Calculated properties

compound, symmetry, case, theory, remark, result, observed
UBi2O6, P-3m1, (0001)-plane biaxial strain: +0.5%, HSE06 hybrid DFT, -, theoretical Eg^dir 3.156 eV, -
Zn2SeTe, Pmmn, -, r2SCAN meta-GGA, -, atomic volume 21.2 Å3/atom, -
RbTl3I4, Cmmm, -, SevenNet-0 (machine-learned potential), -, Hill shear modulus 2.72 GPa; modulus of elasticity (Hill average) 7.60 GPa; Poisson's ratio (Hill) 0.396; aggregate compressional wave velocity VP 1.722 km s⁻¹; vt (polycrystal) 0.714 km s⁻¹; Debye temperature from elastic constants 66.67 K, -
ScCu4As2, P42/mnm, -, DFT-LDA, -, "near-Fermi-level density of states (DOS, window half-width ≈ 0.4 eV) 0.312 states/eV per atom", -
InSb4Te7, P-3m1, -, optPBE-vdW, -, atomic volume 33.9 Å3/atom, -
Sn2TaTe6, C2/m, -, DFT-LDA, doubtful: it includes the strain energy of another functional's geometry, formation energy per atom -0.14 eV/atom, -
W2TiSe4Te2, P3m1, -, rVV10, -, atomic volume 24.0 Å3/atom, -
Mg2Pt4B, Cmmm, -, HSE03, -, theoretical band gap 0.00 eV, -
CsCl-type RhIn, -, -, r2SCAN+rVV10, -, atomic volume 16.4 Å3/atom, volume = 16.32 Å³/atom (diffraction)
NaHSe, P4/nmm, -, HSE06+D3, doubtful: two programs disagree under rev-vdW-DF2, theoretical Eg^dir 3.539 eV, -
Ti2SiC, P63/mmc, -, vdW-DF3-opt1, -, theoretical band gap 0.00 eV, -
W2ZrS5Te, Cm, -, PET-MAD-S 1.6+D3(BJ) (machine-learned potential), -, bulk modulus 40 GPa, -
AgCdSbS4, I-4, on the lattice of AgCdPS4, DFT-LDA, -, theoretical Eg^dir 0.596 eV, -
Y3GaO6, Cmc21, at 5 gigapascals, r2SCAN meta-GGA, -, longest Y–neighbour distance in the first coordination sphere 2.533 Å; ΔV/V0 -3.076 %, -
VMo3Se7Te, P3m1, -, DFT-LDA, doubtful: the smearing may have much effect on the result, degree of spin polarisation around EF -4.43 %; maximum local spin moment 0.514 μB, -
MgCdRh8Zn4Ge2, I4/mmm, -, GGA-PBEsol, -, "near-Fermi-level density of states (DOS, window half-width ≈ 0.4 eV) 0.350 states/eV per atom; Hill shear modulus 85.37 GPa; modulus of elasticity (Hill average) 222.8 GPa; elastic constant C11 284.8 GPa; elastic constant C12 151.1 GPa; elastic constant C13 146.0 GPa", -
FeCo8, I4/mmm, -2% strain applied along the [100] axis, GGA-PBEsol, -, lattice parameter c 3.510 Å; crystal density 9.357 g/cc; average nearest-neighbor distance ⟨dNN⟩ 2.398 Å; shortest Co–neighbor distance in the first coordination shell 2.384 Å; longest Co–neighbour distance in the first coordination sphere 2.498 Å; average Poisson strain 0.594 %, -
BiPO4, I41/amd, -, GGA-PBEsol, -, formation energy per atom -2.02 eV/atom, "BiPO4 (monoclinic, P21/c): formation enthalpy = -1173 kJ/mol"
Lu5CSe4, I4/m, -, HSE06 hybrid DFT, -, atomic volume 21.0 Å3/atom, -
SiGe5N8, Pm, +3.6% [001]/[010] shear strain, MACE-MPA-0 (machine-learned potential), -, ΔE vs. the undeformed cell 3.369 meV/atom; τ 2.419 GPa, -
Li2CuSbS4, Pc, (001)-plane biaxial strain: +2%, CHGNet 0.3.0 (machine-learned potential), -, atomic volume 21.6 Å3/atom, -
BaLuTe2Cl, P4/mmm, -, PET-MAD-S 1.6 (machine-learned potential), -, bulk modulus 43 GPa, -
ZrTi5Ga2O2, Amm2, -, GGA-PBEsol, without LO-TO splitting, highest phonon wavenumber at q = 0 (without LO–TO splitting) 519 cm⁻¹, -
CdZnTe2, Pmm2, -, r2SCAN meta-GGA, -, ΔE vs. I-42d order 8.384 meV/atom, -
Mg2SiO4, I4/mmm, -, GGA-PBEsol, -, atomic volume 9.2 Å3/atom, "Mg2SiO4 (Pnma): volume = 10.37 Å³/atom (298 K, diffraction)"
Mn2ZnGa, P4/mmm, -, GGA-PBEsol, -, "near-Fermi-level density of states (DOS, window half-width ≈ 0.2 eV) 0.535 states/eV per atom; mean Fermi speed 3.824 10⁵ m/s; degree of spin polarisation around EF -34.17 %; maximum local spin moment 2.621 μB", -
InGa2BSb4, R3m, -, PET-OMat-S (machine-learned potential), -, atomic volume 28.5 Å3/atom, -
Ce3Te4, I-43d, -, HISS, "doubtful: the run may have ended in a false, metastable or unconverged electronic or spin state", maximum local spin moment 1.260 μB, "ordered moment = 0.66 μB (for Ce, 1.5 K, neutron powder diffraction)"
TaS2, R-3m, -2% uniaxial strain along [11-20], DFT-LDA, -, atomic volume 18.3 Å3/atom, unstrained TaS2 (Fmm2): volume = 35.06 Å³/atom (diffraction)
MoPt3, Pm-3m, "+1.5% (001) biaxial strain, out-of-plane dimension fixed", r2SCAN meta-GGA, -, net spin moment 0.53 μ_B/atom, -
C8H6Se2, P21/c, on the lattice of C8H6S2, HSE06+D3(BJ), -, theoretical Eg^dir 3.204 eV, -
NbCo2Al3, P4/mmm, -, r2SCAN meta-GGA, -, elastic constant C33 265.3 GPa; elastic constant C44 146.0 GPa; Poisson's ratio (Hill) 0.243; aggregate compressional wave velocity VP 7.248 km s⁻¹; vt (polycrystal) 4.221 km s⁻¹; Debye temperature from elastic constants 593.2 K, -